Simulation summary

ScGaSb$_{2}$ (R-3m, #166), Zn$_\text{Ga}$ center, 14.3% Zn-doped
functional: DFT-PBEsol
a-axis length: 3.867 Å
c-axis lattice parameter: 22.09 Å
average distance from the dopant site to its 6 nearest neighbors: 2.804 Å
lattice volume change on a per-atom basis: -0.447 %

Cs$_{2}$SnI$_{6}$ (Fm-3m, #225)
functional: DFT-PBE
a-axis length: 12.05 Å
density: 4.353 g/cm^3
mean nearest-neighbour distance: 3.211 Å
shortest interatomic distance: 2.912 Å
experimental value: a = 11.653 Å (powder, diffraction)

CNTi3W (C2)
functional: DFT-PBE
a-axis length: 5.958 Å
b-axis length: 8.707 Å
c-axis lattice parameter: 4.144 Å
density: 7.594 g/cm^3
mean nearest-neighbour distance: 2.052 Å
avg. distance from W to its 3 NNs: 2.067 Å

FeSi-type RuGe
functional: DFT-PBEsol
a-axis length: 4.829 Å
density: 10.24 g/cm^3
mean nearest-neighbour distance: 2.450 Å
shortest interatomic distance: 2.450 Å
experimental value: a = 4.85 Å (cubic)

Cu$_{3}$In$_{2}$GaSe$_{6}$ (P-4m2, #115)
functional: DFT-PBEsol
a-axis length: 4.043 Å
c-axis lattice parameter: 17.07 Å

FeTi2S2Se2 (C2/m)
functional: DFT-PBEsol
a-axis length: 12.42 Å
b-axis length: 3.370 Å
c-axis lattice parameter: 5.819 Å
density: 5.662 g/cm^3
mean nearest-neighbour distance: 2.350 Å
angle between the a and c axes of the conventional cell: 115.8 degrees

ordered W$_{0.5}$Mo$_{0.5}$Se$_{2}$ (P-6m2, #187)
functional: rVV10
a-axis length: 3.354 Å
c-axis lattice parameter: 13.20 Å

MgZn2O3 (Cmc21)
functional: DFT-PBEsol
a-axis length: 9.739 Å
b-axis length: 5.623 Å
c-axis lattice parameter: 5.196 Å
density: 4.740 g/cm^3
mean nearest-neighbour distance: 1.970 Å
shortest interatomic distance: 1.967 Å

NbTaTi2Si4 (Pmmm)
functional: DFT-r2SCAN
a-axis length: 3.564 Å
b-axis length: 4.512 Å
c-axis lattice parameter: 7.513 Å

ZrSiC$_{2}$ (P6$_{3}$mc, #186), Sc$_\text{Zr}$ center, 25% Sc-doped
functional: DFT-PBEsol
a-axis length: 3.328 Å
c-axis lattice parameter: 10.94 Å
average distance from the dopant site to its 4 nearest neighbors: 2.155 Å
lattice volume change on a per-atom basis: -0.690 %

K$_{2}$SbNbO$_{6}$ (P4/mmm, #123), Hf$_\text{Nb}$ center, sublattice concentration 1/4
functional: DFT-PBEsol
a-axis length: 4.010 Å
c-axis lattice parameter: 7.971 Å
average distance from the dopant site to its 6 nearest neighbors: 2.062 Å
lattice volume change on a per-atom basis: 1.530 %

Sn$_{3}$S$_{2}$Se$_{4}$, Bi$_\text{Sn}$ center (next to 3 S and 3 Se) in a sheet, sublattice concentration 1/9
functional: DFT-PBE
a-axis length: 3.841 Å
b-axis length: 19.91 Å
separation of the outermost nuclei along the surface normal: 3.308 Å
average distance from the dopant site to its 6 nearest neighbors: 2.814 Å
relative variation of the area per atom: 1.140 %

Au$_{2}$S$_{3}$ (Fdd2, #43)
functional: DFT-PBE
a-axis length: 11.76 Å
b-axis length: 14.48 Å
c-axis lattice parameter: 5.123 Å
density: 7.464 g/cm^3
mean nearest-neighbour distance: 2.384 Å
shortest interatomic distance: 2.378 Å
experimental value: Au2S3 (amorphous): density 8.75 g/cm³

SnF$_{4}$ (I4/mmm, #139), O$_\text{F}$ center (1-fold site), 5% O-doped, under +0.8% (001) epitaxial strain
functional: rev-vdW-DF2
a-axis length: 4.157 Å
c-axis lattice parameter: 7.897 Å
avg. dopant–NN distance: 1.970 Å
lattice volume change on a per-atom basis: 0.532 %

monoclinic KH$_{2}$N (P2$_{1}$/m, #11)
functional: DFT-PBE
a-axis length: 4.645 Å
b-axis length: 3.817 Å
c-axis lattice parameter: 6.343 Å
density: 1.639 g/cm^3
mean nearest-neighbour distance: 1.473 Å
angle between the a and c axes of the conventional cell: 96.74 degrees
experimental value: a = 4.586, b = 3.904, c = 6.223 Å (on the paper's own axes), density 1.64 g/cm³ (298 K)

ordered Ti$_{2}$Ga$_{0.5}$Al$_{0.5}$C (P-6m2, #187)
functional: DFT-PBE
a-axis length: 3.073 Å
c-axis lattice parameter: 13.60 Å

ordered Ta$_{0.5}$Nb$_{0.5}$P (Pmm2, #25)
functional: DFT-PBEsol
a-axis length: 3.284 Å
b-axis length: 3.323 Å
c-axis lattice parameter: 5.689 Å

Zr$_{3}$C$_{2}$ (R3m, #160), Si$_\text{C}$ center (site 1 of 2), 25% Si-doped
functional: DFT-PBE
a-axis length: 3.314 Å
c-axis lattice parameter: 26.67 Å
average distance from the dopant site to its 6 nearest neighbors: 2.877 Å
lattice volume change on a per-atom basis: 7.076 %

WN (P6$_{3}$mc, #186)
functional: DFT-PBEsol
a-axis length: 2.890 Å
c-axis lattice parameter: 6.412 Å
density: 14.17 g/cm^3
mean nearest-neighbour distance: 1.990 Å
shortest interatomic distance: 1.990 Å
experimental value: WN (phase not stated): density 15940 kg/m³

Al$_{7}$P$_{3}$As$_{4}$ (C2, #5)
functional: DFT-PBE
a-axis length: 12.59 Å
b-axis length: 5.634 Å
c-axis lattice parameter: 8.907 Å

CoCuGeSi (Pmn2$_{1}$, #31)
functional: DFT-PBE
a-axis length: 3.279 Å
b-axis length: 5.572 Å
c-axis lattice parameter: 5.827 Å
density: 6.963 g/cm^3
mean nearest-neighbour distance: 2.335 Å
shortest interatomic distance: 2.287 Å

Ag$_{3}$Al$_{4}$ (C2/m, #12)
functional: DFT-PBEsol
a-axis length: 12.33 Å
b-axis length: 2.966 Å
c-axis lattice parameter: 6.682 Å
density: 6.317 g/cm^3
mean nearest-neighbour distance: 2.729 Å
angle between the a and c axes of the conventional cell: 111.8 degrees

ordered In$_{0.5}$Al$_{0.5}$N (P3m1, #156)
functional: DFT (LDA)
a-axis length: 3.283 Å
c-axis lattice parameter: 5.412 Å
density: 5.582 g/cm^3
mean nearest-neighbour distance: 1.940 Å
shortest interatomic distance: 1.855 Å

BiSbSeTe$_{2}$ (R3m, #160)
functional: PBE+D3(BJ)
a-axis length: 4.243 Å
c-axis lattice parameter: 29.38 Å

CoNi$_{4}$Si$_{10}$ (Immm, #71), In$_\text{Si}$ center (next to 2 Co, 2 Ni and 6 Si), 5% In-doped
functional: DFT-PBE
a-axis length: 3.863 Å
b-axis length: 5.450 Å
c-axis lattice parameter: 19.33 Å
average distance from the dopant site to its 10 nearest neighbors: 2.658 Å
lattice volume change on a per-atom basis: 2.461 %

Sb$_{2}$Te$_{3}$ (Immm, #71), Bi$_\text{Te}$ center (site 2 of 4), 8.33% Bi-doped
functional: DFT-PBEsol
a-axis length: 4.443 Å
b-axis length: 6.244 Å
c-axis lattice parameter: 22.12 Å
average distance from the dopant site to its 6 nearest neighbors: 3.136 Å
lattice volume change on a per-atom basis: 0.225 %

Ga2Al3NP4 (Cm), Zn substituting for Ga (next to 4 P), 1 in 6
functional: DFT-PBEsol
a-axis length: 12.34 Å
b-axis length: 3.633 Å
c-axis lattice parameter: 9.158 Å
average distance from the dopant site to its 4 nearest neighbors: 2.315 Å
lattice volume change on a per-atom basis: -0.384 %

L21 VNi$_{2}$Sn
functional: DFT-PBE
a-axis length: 6.046 Å
density: 8.625 g/cm^3
mean nearest-neighbour distance: 2.618 Å
avg. distance from Ni to its 8 NNs: 2.618 Å
experimental value: a = 6.035 Å (diffraction)

SrTiO3 (P4mm)
functional: DFT-PBE
a-axis length: 3.933 Å
c-axis lattice parameter: 3.983 Å
density: 4.946 g/cm^3
mean nearest-neighbour distance: 2.078 Å
avg. distance from Sr to its 12 NNs: 2.794 Å
experimental value: SrTiO3 (Pm-3m): density 5.13 g/cm³ (specific gravity)

matlockite-type BaFCl
functional: DFT-PBEsol
a-axis length: 4.358 Å
c-axis lattice parameter: 7.186 Å
experimental value: a = 4.394, c = 7.225 Å (diffraction)

langasite-type Ba$_{3}$Zn$_{3}$P$_{2}$TeO$_{14}$
functional: DFT-PBE
a-axis length: 8.625 Å
c-axis lattice parameter: 5.352 Å
experimental value: a = 8.474, c = 5.282 Å (293 K, diffraction)

ordered Ge$_{0.25}$Si$_{0.75}$ (R-3, #148)
functional: DFT-PBE
a-axis length: 9.574 Å
c-axis lattice parameter: 5.833 Å